DFT results

According to GGA-PBEsol, monoclinic Ge4 La3 Pd4 in C2/m has a unit-cell parameter a of 5.989 angstrom, a cell length b of 25.18 angstrom and a c lattice constant of 4.146 angstrom.

At the r²SCAN level, Sb substituting for Mg in Ba2MgMoO6 in Fm-3m (1 in 4) shows a unit-cell parameter a of 8.122 angstrom, an average distance from the impurity site to the 6 nearest atoms of 1.981 angstrom and a ΔV_atom/V_atom of 1.014 %.

According to r²SCAN, MgPt3O6 in Cmmm has a unit-cell parameter a of 7.094 angstrom, a cell length b of 9.910 angstrom and a c lattice constant of 3.187 angstrom.

According to r²SCAN, triclinic As2 B5 Cu10 In5 S18 in P1 (middle pair) has a unit-cell parameter a of 9.643 angstrom, a cell length b of 9.797 angstrom, a c lattice constant of 9.828 angstrom and a minimum distance between the two arsenic atoms of 3.655 angstrom.

According to r2SCAN+D3(BJ), monoclinic Mo2 S5 Te1 W1 in Cm has a unit-cell parameter a of 13.02 angstrom, a cell length b of 3.229 angstrom, a c lattice constant of 9.918 angstrom, a calculated density of 6.325 g/cc, a mean distance to the closest neighbouring atom of 2.432 angstrom and a β (conventional cell) of 123.3 °.

According to r²SCAN, rhombohedral Au1 O2 Y1 in R-3m has a unit-cell parameter a of 3.556 angstrom and a c lattice constant of 18.08 angstrom.

According to HSE06, Pb incorporated on the Ge sublattice (Pb_{Ge}) in tetragonal Ge1 Mg1 P2 in I-42d (25% Pb) has a unit-cell parameter a of 5.806 angstrom, a c lattice constant of 10.93 angstrom, an average distance from the impurity site to the 4 nearest atoms of 2.570 angstrom and a ΔV_atom/V_atom of 4.596 %.

At the r²SCAN level, Pt incorporated on the Ni sublattice (Pt_{Ni}) in tetragonal Ni1 Si1 Zr1 in P4/nmm (1 in 8) shows a unit-cell parameter a of 3.778 angstrom, a c lattice constant of 6.437 angstrom, an average distance from the impurity site to the 12 nearest atoms of 2.674 angstrom and a ΔV_atom/V_atom of 1.502 %.

At the r²SCAN level, In incorporated on the Sn sublattice (In_{Sn}) in tetragonal Br1 Cl3 Cs2 Sn1 in I4mm (1 in 5) shows a unit-cell parameter a of 5.524 angstrom, a c lattice constant of 17.76 angstrom, an average distance from the impurity site to the 6 nearest atoms of 2.747 angstrom and a ΔV_atom/V_atom of -1.138 %.

At the GGA-PBEsol level, Ag incorporated on the Pd sublattice (Ag_{Pd}) (site 1 of 2) in orthorhombic Au3 Pd4 Y1 in Pmma (1 in 16) shows a unit-cell parameter a of 9.253 angstrom, a cell length b of 5.919 angstrom, a c lattice constant of 4.875 angstrom, an average distance from the impurity site to the 12 nearest atoms of 2.881 angstrom and a ΔV_atom/V_atom of 0.445 %.

At the r²SCAN level, GeSi4C in Imm2 shows a unit-cell parameter a of 3.631 angstrom, a cell length b of 10.89 angstrom and a c lattice constant of 5.138 angstrom.

At the r²SCAN level, orthorhombic Ag1 Hg1 I1 S1 in Pmma shows a unit-cell parameter a of 10.29 angstrom, a cell length b of 4.656 angstrom and a c lattice constant of 9.974 angstrom. Experiment gives it a = 10.159, b = 4.647, c = 9.849 Å (on the paper's own axes).

At the r²SCAN level, PtCo2Cu3 in Pm shows a unit-cell parameter a of 2.626 angstrom, a cell length b of 4.294 angstrom, a c lattice constant of 6.620 angstrom, a calculated density of 11.43 g/cc, a mean distance to the closest neighbouring atom of 2.478 angstrom and a mean Co–neighbor distance (12 nearest neighbors) of 2.571 angstrom.

At the GGA-PBEsol level, Te incorporated on the Zn sublattice (Te_{Zn}) in tetragonal O4 Si1 Zn2 in I-42d (1 in 8) shows a unit-cell parameter a of 7.251 angstrom, a c lattice constant of 6.369 angstrom and a ΔV_atom/V_atom of 5.645 %.

At the r²SCAN level, Ba incorporated on the Hf sublattice (Ba_{Hf}) in tetragonal Ge1 Hf1 O4 in I4_1/a (1 in 4) shows a unit-cell parameter a of 4.934 angstrom, a c lattice constant of 11.15 angstrom, an average distance from the impurity site to the 8 nearest atoms of 2.557 angstrom and a ΔV_atom/V_atom of 9.482 %.

According to r²SCAN, trigonal Al2 As1 Ga4 N5 in P3m1 has a unit-cell parameter a of 3.273 angstrom and a c lattice constant of 16.44 angstrom.

At the HSE06 level, Cs3Au2I in C2/c shows a unit-cell parameter a of 9.307 angstrom, a cell length b of 16.14 angstrom, a c lattice constant of 9.300 angstrom, a calculated density of 4.637 g/cc, a mean distance to the closest neighbouring atom of 3.755 angstrom and a β (conventional cell) of 109.4 °.

According to r²SCAN, Ba2MgGa4Al3 in P-4m2 has a unit-cell parameter a of 4.574 angstrom and a c lattice constant of 11.16 angstrom.

According to r²SCAN, Lu substituting for Zr (6-fold site) in hexagonal ZrO in P-62m (1 in 18) has a unit-cell parameter a of 5.314 angstrom, a c lattice constant of 3.170 angstrom, an average distance from the impurity site to the 6 nearest atoms of 2.287 angstrom and a ΔV_atom/V_atom of 0.405 %.

At the r2SCAN+D3(BJ) level, InGa3S4 in R3m shows a unit-cell parameter a of 3.654 angstrom and a c lattice constant of 47.21 angstrom.

According to r²SCAN, Cd substituting for Si (site 3 of 4) in 8H-SiC in P63mc (3.12% Cd) has a unit-cell parameter a of 3.088 angstrom, a c lattice constant of 20.31 angstrom, an average distance from the impurity site to the 4 nearest atoms of 2.166 angstrom and a ΔV_atom/V_atom of 1.559 %.

At the r²SCAN level, brownmillerite Sr2In2O5 in Ima2 shows a unit-cell parameter a of 15.86 angstrom, a cell length b of 6.067 angstrom and a c lattice constant of 5.837 angstrom. When it is measured, a = 15.84, b = 6.049, c = 5.81 Å (diffraction, on the paper's own axes).

According to HSE06, wurtzite BP in P63mc has a unit-cell parameter a of 3.179 angstrom, a c lattice constant of 5.272 angstrom, a calculated density of 3.007 g/cc, a mean distance to the closest neighbouring atom of 1.951 angstrom and a mean P–neighbor distance (4 nearest neighbors) of 1.957 angstrom. Experiment gives BP (sphalerite, F-43m) a density of 2.97 g/cm³ (theoretical (X-ray) density).

According to r²SCAN, orthorhombic Mg2 Pb4 S5 Se1 in Pmm2 has a unit-cell parameter a of 3.993 angstrom, a cell length b of 5.892 angstrom and a c lattice constant of 12.40 angstrom.